Computed values

According to PBEsol, SrSO (space group #44) has a calculated bandgap energy of 1.27 eV. According to r2SCAN+D3(BJ), C30H36Br2N2O4 (space group #2) (remark: without LO-TO splitting) has an ω_max(Γ) of 3199 cm^-1. At the SevenNet-l3i5 (machine-learned potential) level, Ba2SrTi3O9 (space group Cm) shows a compression modulus of 102 GPa. According to HSE06, TaWMo4RuIr (space group Pmm2) has a mean density of states in a window of roughly ±0.2 eV centred on EF of 0.729 states/eV per atom. At the rev-vdW-DF2 level, ordered PdTe0.5Se1.5 (space group #7) (+0.75% biaxial strain in the (010) plane) shows a unit-cell edge length a of 6.400 angstrom, a b of 6.251 angstrom, a c lattice constant of 6.414 angstrom, a D_calc of 7.473 g cm⁻³, an average nearest-neighbor distance ⟨dNN⟩ of 2.566 angstrom and a minimum first-shell distance around Te of 2.653 angstrom. At the r2SCAN+D3(BJ) level, WSSe (space group #8) shows a D_calc of 8.451 g cm⁻³, an average nearest-neighbor distance ⟨dNN⟩ of 2.443 angstrom, a unit-cell edge length a of 12.94 angstrom, a b of 3.236 angstrom, a c lattice constant of 9.794 angstrom and an interaxial angle β in the conventional cell of 122.0 deg. According to PET-OMat-S (machine-learned potential), HfTiIr2Co2Ga2 (space group P-4m2) has a compression modulus of 191 GPa. According to r²SCAN, Hf2Zr2N3 (space group #160) (+1.6% uniaxial strain along [0001]) has a mean transverse normal strain of -0.373 %. At the LAK level, calcium hydride (CaH2) (space group #225) (-0.5% biaxial strain in the (001) plane) shows an elastic strain energy of 0.121 meV per atom and an avg. in-plane stress (+ = tension) of -0.562 GPa. At the r²SCAN level, AgCu2Al4 (space group #166) shows a compression modulus of 90 GPa. According to TM, Hf3MoSe6 (space group #148) has a net magnetization of 0.14 μB/atom. According to rVV10, C20Cl14N4 (space group #2) (at 3 GPa) has a me* of 1.61 m_0. According to PET-OMat-S (machine-learned potential), ordered ScCo2Sn0.5Ge0.5 (space group #129) (on the lattice of Sc2Ir4SnGe) has an elastic stiffness constant C44 of 39.79 GPa, a ν_VRH of 0.285, a polycrystalline longitudinal elastic wave velocity vl of 4.192 km s⁻¹, a polycrystalline transverse sound velocity of 2.299 km s⁻¹ and an elastic-constant Debye temperature TD of 301.7 K. At the HSE06 level, Ga2Sn4BiAs (space group #39) (+1.2% biaxial strain in the (001) plane) shows a V/N of 31.9 Å3/atom. At the rVV10 level, CCl3F3Si (space group #12) (+1.6% uniaxial strain along [100]) shows a V/N of 20.3 Å3/atom. Measurements on unstrained CCl3F3Si (C2/m) find a volume of 21.24 Å³/atom (diffraction). According to r²SCAN, SrSc2InGe (space group #107) has a D_calc of 4.519 g cm⁻³, an average nearest-neighbor distance ⟨dNN⟩ of 2.943 angstrom, a unit-cell edge length a of 4.572 angstrom, a c lattice constant of 12.83 angstrom and an average Sc-site bond length (8 nearest neighbors) of 3.074 angstrom. At the r²SCAN level, PdNiGe2 (space group P21/m) shows a unit-cell edge length a of 5.544 angstrom, a b of 3.517 angstrom, a c lattice constant of 6.051 angstrom, a D_calc of 8.737 g cm⁻³, an average nearest-neighbor distance ⟨dNN⟩ of 2.393 angstrom and an interaxial angle β in the conventional cell of 90.22 deg. At the HSE06 level, Cs2ScCl5 (space group #123) shows a compression modulus of 11 GPa. At the HSE06+D3(BJ) level, AlGeS3 (space group #162) (on the lattice of InGeS3) shows a calculated minimum direct band gap of 2.560 eV. According to PBEsol, Mn5Si2Al (space group #139) has a Hill shear modulus of 103.2 GPa, an E_Hill of 264.9 GPa, an elastic stiffness constant C11 of 367.8 GPa, an elastic stiffness constant C12 of 39.71 GPa, an elastic stiffness constant C13 of 183.1 GPa and an elastic stiffness constant C33 of 303.9 GPa. At the r²SCAN level, Nb2CoAl4 (space group #8) (spins ferromagnetic) shows a mean density of states in a window of roughly ±0.4 eV centred on EF of 0.415 states/eV per atom, a spin polarization near EF of -12.04 % and a highest spin moment of any atom of 1.496 Bohr magnetons. According to BEEF-vdW, Zr4CrN5 (space group #166) has a V/N of 11.5 Å3/atom. According to PBEsol, Pd6In (space group #148) has a V/N of 15.3 Å3/atom. At the LDA level, Ge2CdBr6 (space group #162) shows a lowest q = 0 optical phonon frequency ν_opt (minus sign if imaginary) of 24.66 cm^-1.